Task: estimate the hybrid DFT (HSE06) result for Ru4EuSb12 (space group Im-3).
Answer: magnetic moment per atom 0.41 μ_B/atom
Measurements on it find a saturation moment per atom of 0.3647 μB (polycrystal, 2.1 K, magnetisation).

Q: What does PBE+D3 give for CdCl2-type NiI2 (space group R-3m) (remark: in its own antiferromagnetic order)?
A: The magnetic moment per atom is 0.00 μ_B/atom.

Q: What does B3LYP give for spinel Cr2CdO4 (space group Fd-3m) (remark: in its own antiferromagnetic order)?
A: The magnetic moment per atom is 0.00 μ_B/atom.

Q: What does optB88-vdW give for kamiokite (Mo3Fe2O8) (remark: in its own antiferromagnetic order)?
A: The magnetic moment per atom is 0.00 μ_B/atom.

Q: What does hybrid DFT (HSE06) give for perovskite KCuF3 (space group I4/mcm) (remark: in its own antiferromagnetic order)?
A: The magnetic moment per atom is 0.00 μ_B/atom.

Task: estimate the r2SCANh result for L12 Mn3Ir (space group Pm-3m).
Answer: magnetic moment per atom 1.01 μ_B/atom

Task: estimate the r2SCAN+D3 result for Nb2MnO6 (space group Pbcn) (remark: D3 may have made this false; in its own antiferromagnetic order).
Answer: magnetic moment per atom 0.00 μ_B/atom

Q: What does r2SCAN+rVV10 give for KYbSiS4 (space group P21) (remark: in its own antiferromagnetic order)?
A: The magnetic moment per atom is 0.00 μ_B/atom.

Task: estimate the r2SCAN+D3 result for tistarite (Ti2O3).
Answer: magnetic moment per atom 0.00 μ_B/atom

Task: estimate the r2SCAN+D4 result for calcite-type VBO3 (space group R-3c).
Answer: magnetic moment per atom 0.40 μ_B/atom
When VBO3 (R-3c) is measured, the net moment is 0.362 μB/atom (from static magnetisation).

Task: estimate the r2SCAN+rVV10 result for CsCl-type RuZr.
Answer: magnetic moment per atom 0.00 μ_B/atom

Task: estimate the r2SCAN0 result for green phase CuTm2BaO5 (remark: in its own antiferromagnetic order; 4f moments left out).
Answer: magnetic moment per atom 0.00 μ_B/atom

Task: estimate the DFT (PBEsol) result for perovskite FeErO3 (remark: in its own antiferromagnetic order; 4f moments left out).
Answer: magnetic moment per atom 0.00 μ_B/atom

Task: estimate the r2SCAN+D4 result for WEuO4 (space group I4_1/a).
Answer: magnetic moment per atom 1.17 μ_B/atom

Q: What does r2SCANh give for L21 InHfPd2?
A: The magnetic moment per atom is 0.00 μ_B/atom.

Q: What does optB88-vdW give for CrP4 (space group C2/c)?
A: The magnetic moment per atom is 0.00 μ_B/atom.

Task: estimate the DFT (r2SCAN) result for huntite-type GdFe3B4O12 (remark: in its own antiferromagnetic order).
Answer: magnetic moment per atom 0.00 μ_B/atom

Q: What does r2SCAN+D4 give for Ni3Si (space group Pm-3m)?
A: The magnetic moment per atom is 0.00 μ_B/atom.

Q: What does AM05 give for L12 FePd3 (space group Pm-3m)?
A: The magnetic moment per atom is 1.07 μ_B/atom.
In the lab, it shows a saturation moment per atom of 1 μB (Cu3Au type, approximate value).

Task: estimate the vdW-DF2 result for pyrophanite (MnTiO3) (space group R-3) (remark: in its own antiferromagnetic order).
Answer: magnetic moment per atom 0.00 μ_B/atom

Q: What does RPBE give for CrF3 (space group R-3c) (remark: in its own antiferromagnetic order)?
A: The magnetic moment per atom is 0.00 μ_B/atom.

Task: estimate the r2SCAN+U result for Co2Sr2O5 (space group Ima2).
Answer: magnetic moment per atom 0.22 μ_B/atom

Q: What does SCAN give for Nb3Br8 (space group R-3m) (remark: in its own antiferromagnetic order)?
A: The magnetic moment per atom is 0.00 μ_B/atom.

Task: estimate the hybrid DFT (HSE06) result for MoI2 (space group Cmce) (remark: it relaxed far from the starting structure).
Answer: magnetic moment per atom 0.00 μ_B/atom